DFT results

Zn3MgO4 [I4/mmm] by HSE06 => calculated E_gap 3.1 eV; vs experiment: Mg0.25Zn0.75O (alloy, wurtzite, P63mc): band gap 3.8 eV (film, 300 K, optical absorption)
GeTe [Cmcm] by HISS => calculated E_gap 0.0 eV; vs experiment: GeTe (amorphous): optical gap 0.7 eV (298 K, Tauc gap)